(112̄0)-oriented CuPt-ordered GaAlAs₂ surface (space group R3m, No. 160), d_slab = 6.1 Å / MS2 / conduction band minimum below the vacuum level 4.90 eV
In₄Ga₂Se₃S₃, sheet / RPBE / ΔE_mix vs. isostructural 2D In₂SeS and 2D Ga₂SeS 15.80 meV/atom
trigonal FeCoPtNi₉ (space group P3m1, No. 156) / PET-OMat-S (machine-learned potential) / shear modulus (VRH average) 90.66 GPa / Young's modulus E in the Hill approximation 234.4 GPa / maximum phonon frequency at Γ (simulation cell) 285.5 cm^-1 / mixing enthalpy with respect to P3̄m1 Fe₂PtNi₉ and P3̄m1 Co₂PtNi₉ 0.788 meV/atom / Poisson's ratio νH in the Hill approximation 0.293 / longitudinal sound velocity vl (polycrystalline) 5.502 km/s
(112̄0)-oriented trigonal Pb₂SSe surface (space group P3m1, No. 156), d_slab = 7.6 Å / MACE-MPA-0 (machine-learned potential) / E_surf 0.09 J m-2
monoclinic In₄Se₃S (space group Pm, No. 6) / MACE-MPA-0+D3(BJ) (machine-learned potential) / incompressibility 27 GPa
LaYH2O4 (space group Pm), neutral H interstitial, 32-atom cell, from the pure elements / SCAN (remark: doubtful: it includes the strain energy of another functional's geometry) / defect formation energy 2.29 eV
HfTaNbC3 (space group P3m1), neutral C vacancy (next to 3 Hf and 3 Ta), 24-atom cell, from the pure elements / PET-OMat-S (machine-learned potential) / defect formation energy 0.89 eV
rhombohedral NaLiTaNbO₆ (space group R3, No. 146) / SevenNet-0 (machine-learned potential) / heat of formation -2.57 eV per atom
cubic sodium hexafluorobismuthate (NaBiF₆) (space group Fm3̄m, No. 225), Biᵢ[0] defect, 32-atom supercell / DFT (r2SCAN) (remark: doubtful) / total spin moment per cell 0.249 Bohr magnetons / maximum spin magnetic moment on a single atom 0.015 Bohr magnetons
WSTe, sheet / DFT (PBE) (remark: doubtful) / conduction band minimum below the vacuum level 4.48 eV
NbP (space group I41md), (110) surface, 5.9 Å film / DFT (PBE) (remark: doubtful: it includes the strain energy of another functional's geometry) / E_surf 2.13 J m-2
monoclinic Ba₂BiTaO₆ / DFT (r2SCAN) / calculated band gap 2.83 eV [measured: Ba2BiTaO6 (R-3): band gap 3.2 eV (film, 40 nm, optical absorption)]
cubic TaV₄Mo (space group F4̄3m, No. 216), neutral vanadium-on-tantalum antisite, 24-atom supercell / DFT (PBEsol) / mean outward relaxation of the nearest neighbours around the defect -0.019 Å / maximum displacement of a host atom from its unrelaxed position 0.025 Å
(001)-oriented MoSi2-type Hf₂Cu surface (space group I4/mmm, No. 139), d_slab = 11.2 Å / DFT (r2SCAN) / density of states N(E) averaged over approximately EF ± 0.2 eV 1.722 states/eV per atom
β-Si3N4 (space group P63/m), (0001) surface, 4.4 Å film / PET-MAD-S 1.6+D3(BJ) (machine-learned potential) / E_surf 3.33 J m-2 [measured: Si3N4 (phase not stated): mean surface energy 1.8 J/m² (clean powder)]
(112̄0)-oriented rhombohedral MgZnO₂ surface (space group R3̄m, No. 166), d_slab = 7.5 Å / PBE+D3 (remark: doubtful: it includes the strain energy of another functional's geometry) / E_surf 2.30 J m-2